First-principles data

At the r2SCAN level, Cu3 Pd1 (P4/nmm) shows a ΔH_f of -0.03 eV atom⁻¹.

At the r2SCAN+rVV10 level, Bi1 In1 O6 Te1 (P312) shows a G of 56 GPa and a Young modulus of 148 GPa.

According to r2SCANh, O48 Pd1 Si16 Ti7 (P2) (remark: the magnetic order is undecided) has a largest atom-resolved magnetic moment of 1.34 μ_B and a volume magnetization μ_0M of 0.03 T.

According to r2SCAN, Ca2 O5 Pd3 (Cccm) has a bulk elastic modulus of 163 GPa.

According to r2SCAN+U+rVV10, α-VTeO4 has a cell volume per atom of 12.9 Å^3/atom. Experiment gives it a volume of 13.41 Å³/atom (diffraction).

At the r2SCAN level, Y2MgZrO6 (P21/c) shows a bulk elastic modulus of 157 GPa.

According to r2SCAN+U, K3 Mo2 O8 (C2/m) (remark: the magnetic order is undecided) has a magnetic moment of 0.08 μB per atom.

At the r2SCAN+D4 level, S1 Se1 Zr3 (P4/nmm) shows a D_calc of 6.16 g cm⁻³ and an electronic density of states at the Fermi level N(E_F) of 0.342 per eV per atom.

At the HSE06 level, cesium lead trifluoride (Pnma) shows a ΔH_f of -2.55 eV atom⁻¹.

At the r2SCAN level, Zr2Ag2Al (P-3m1) shows a ΔH_f of -0.01 eV atom⁻¹.

At the r2SCAN level, As3 Sc5 Se2 (P-3m1) shows a ΔH_f of -1.71 eV atom⁻¹.

According to r2SCAN+U, trirutile-type nickel tantalate has a G of 95 GPa and a Young modulus of 249 GPa.

At the HSE06 level, Al1 Sc1 Se3 (C2/m) shows a calculated lowest direct bandgap of 1.97 eV and a calculated band gap with SOC of 1.89 eV.

According to r2SCANh, TlCuMg24Cd6S32 (P-43m) has a calculated energy band gap of 1.31 eV.

At the r2SCAN+rVV10 level, KVO2(SO4)·3H2O (P21) shows a cell volume per atom of 10.1 Å^3/atom.

At the r2SCAN+U+rVV10 level, Cu1 Ga2 O12 Si4 (C2) shows a calculated lowest direct bandgap of 2.64 eV.